AgVF6 (R-3), element: Li | r²SCAN+U | avg. E_bind of interstitial Li: 4.36 eV per atom | average lithium insertion voltage: 4.36 V | ΔV/V_0 on Li insertion: 9.8 % | incorporated Li content x (atoms/f.u.): 1 | energy above competing phases after full Li insertion: 26 meV/atom
Li2CO3 (Cc) | r²SCAN0 | mean atomic volume: 9 Å^3/atom; vs measured: Li2CO3 (C2/c): volume = 9.74 Å³/atom (diffraction)
Ba2Fe2O5 (P-6m2) | r2SCAN | density: 5.37 g/cc | atomization energy per atom: 5.37 eV per atom
BaRuPF (P4/nmm) | PBE | total magnetic moment per atom: 0.0 Bohr magnetons per atom
FeF4 (Cmce) | r²SCAN+U | ΔV/V_0 on Li insertion: 20.9 % | average lithium insertion voltage: 4.83 V | avg. E_bind of interstitial Li: 4.83 eV per atom | incorporated Li content x (atoms/f.u.): 2 | energy above competing phases after full Li insertion: 39 meV/atom
KCu2VSe4 (Ama2) | HSE06 | calculated band gap: 1.8 eV
CrI2 (P-31c) | r²SCAN+rVV10 | largest local moment: 3.82 μ_B | volume magnetization μ_0M: 0.49 T | magnitude of the spin polarization at the Fermi level: 100 % | FM stabilisation energy against the most favourable competing order: 16 meV per magnetic atom; vs measured: CrI2 (Cmc21): ordered moment = 2.95 μB (for Cr, 8 K, time-of-flight neutron powder diffraction)
alpha-NaMnO2 | r²SCAN+rVV10 | density: 4.31 g/cc | signed distance to the hull of all other phases (positive above): -65 meV/atom | atomization energy per atom: 4.69 eV per atom; vs measured: NaMnO2 (β, Pmmn): density = 4.2 g/cm³
Lu3GaO6 (Cmc21) | r2SCAN | total magnetic moment per atom: 0.0 Bohr magnetons per atom
CoNb2S4 (Pc) | r²SCAN+rVV10 | largest local moment: 1.89 μ_B | volume magnetization μ_0M: 0.00 T | magnitude of the spin polarization at the Fermi level: 0.0 % | FM stabilisation energy against the most favourable competing order: -55 meV per magnetic atom
LiPbOBr (Pnma) | r²SCAN+rVV10 | density: 5.92 g/cc | signed distance to the hull of all other phases (positive above): 8 meV/atom | atomization energy per atom: 3.78 eV per atom
RaV2H6 (Fd-3m) | r2SCAN | largest local moment: 1.64 μ_B | volume magnetization μ_0M: 0.00 T | FM stabilisation energy against the most favourable competing order: -278 meV per magnetic atom
TaRe2B6 (Cmcm) | r2SCAN | shear modulus: 267.2 GPa | Young's modulus (Y): 628 GPa
anti-Ruddlesden-Popper Ba4Sb2O | r²SCAN+rVV10 | density: 5.35 g/cc | signed distance to the hull of all other phases (positive above): -62 meV/atom | atomization energy per atom: 4.29 eV per atom
SrYAu2Si2 (P-6m2) | r2SCAN | mean atomic volume: 23 Å^3/atom
B2C (P4/mmm) | HSE06 | calculated direct band gap: 2.78 eV | density: 1.84 g/cc